DFT results

Task: estimate the HSE06@PBE result for Cd₂Ge₂N₃Cl₃ (R3).
Answer: theoretical band gap 2.13 eV

Task: estimate the DFT (LDA) result for rock-salt TiN (Fm-3m).
Answer: bulk modulus K 326 GPa
When it is measured, the bulk modulus is 288 GPa (rock salt (B1)).

Task: estimate the DFT-PBE result for CaCd2P2 (P-3m1).
Answer: V/N 22.8 A^3/atom
Experiment gives CaCd2P2 (P-3m1) a volume of 22.28 Å³/atom (diffraction).

Task: estimate the r2SCAN+D3(BJ) result for TeSe₃ (P4/mmm) (+1.6% uniaxial deformation along [001], cell otherwise fixed) (remark: doubtful).
Answer: avg. Fermi velocity v_F 12.39 10⁵ m/s and energy difference ΔE with respect to the unstrained lattice 1.741 meV atom⁻¹

Task: estimate the DFT-r2SCAN result for TiPt2PdSi4 (Pm) (-4.5% biaxial strain in the (001) plane).
Answer: V/N 14.5 A^3/atom

Q: What does DFT-PBEsol give for Si clathrate VIII (at p = 1 GPa)?
A: The theoretical E_g^dir is 1.380 eV.
Experiment gives Si (phase not stated) at ambient pressure a smallest direct gap of 3.4 eV (4.2 K, at Γ point).

Q: What does HSE03 give for an atomically thin sheet of InTe (strained +1% along both in-plane axes)?
A: The theoretical band gap is 1.64 eV.

Q: What does DFT-PBEsol give for an atomically thin sheet of WTeS?
A: The valence band maximum below the vacuum level is 4.85 eV.

Task: estimate the DFT-r2SCAN result for TiTaSi2 (P-6m2).
Answer: lowest Γ-point phonon frequency excluding acoustic modes (imaginary reported as negative) 138.0 1/cm

Task: estimate the DFT-PBEsol result for TiW₂NbO₈ (P2/m) (+1% isotropic strain within the (010) plane).
Answer: a 4.918 Å, b lattice parameter 2.775 Å, lattice parameter c 9.832 Å, crystallographic density D_x 7.878 g/cm3, average nearest-neighbour interatomic distance 1.986 Å and min. Ti–1NN distance 1.964 Å

Q: What does DFT-PBEsol give for AgLiCl₂ (R3̄m)?
A: The theoretical band gap is 2.42 eV.

Q: What does DFT-PBEsol give for TaMoC2 (P4/mmm) (on the lattice of TaNbC2) (remark: without LO-TO splitting)?
A: The highest phonon wavenumber at q = 0 (without LO–TO splitting) is 582 1/cm.

Task: estimate the DFT (LDA) result for PbHgSTe (R3m) (remark: without LO-TO splitting).
Answer: highest phonon wavenumber at q = 0 (without LO–TO splitting) 226 1/cm

Q: What does MACE-MPA-0 (machine-learned potential) give for CuPt-type InGaAs₂ (+1% isotropic strain within the (0001) plane) (remark: without LO-TO splitting)?
A: The highest phonon wavenumber at q = 0 (without LO–TO splitting) is 235 1/cm.

Q: What does rSCAN give for an atomically thin sheet of AlN?
A: The valence band maximum below the vacuum level is 5.62 eV.

Task: estimate the PBE+D3(BJ) result for TiMo2PtS8 (P3m1).
Answer: electronic DOS in a window of about ±0.4 eV centered on the Fermi energy 0.324 states/eV per atom

Q: What does DFT-r2SCAN give for K₂Y₂S₃O (Pm)?
A: The E_f is -2.35 eV per atom.

Task: estimate the revPBE result for Ni.
Answer: Debye temperature from elastic constants 473.3 K
In experiments on Ni (Fm-3m), the Debye temperature is 450 K (low-temperature value).

Q: What does MACE-MPA-0 (machine-learned potential) give for CuF₂ (P4₂/mnm) (-1.2% isotropic strain within the (001) plane)?
A: The energy difference ΔE with respect to the unstrained lattice is 0.648 meV atom⁻¹ and the average of the two in-plane principal stresses (tension taken as positive) is -0.814 GPa.

Task: estimate the vdW-DF-C09 result for InAl7N8 (P4/mmm).
Answer: theoretical E_g^dir 3.576 eV

Q: What does DFT-PBEsol give for Ge4TeSe3 (R3m) (+3.6% uniaxial strain along [0001], other dimensions held) (remark: doubtful)?
A: The energy difference ΔE with respect to the unstrained lattice is 4.405 meV atom⁻¹.

Q: What does AM05 give for Pt₂TlS₃ (P3̄m1)?
A: The theoretical E_g^dir is 0.874 eV.

Task: estimate the DFT (LDA) result for Co₃Sn₃Si (Cm) (-1% isotropic strain within the (001) plane).
Answer: electronic DOS in a window of about ±0.2 eV centered on the Fermi energy 0.586 states/eV per atom, energy difference ΔE with respect to the unstrained lattice 1.651 meV atom⁻¹ and average of the two in-plane principal stresses (tension taken as positive) -1.694 GPa

Q: What does PET-OMat-S (machine-learned potential) give for HfSi5C4Ge2 (Pmm2)?
A: The V/N is 14.5 A^3/atom.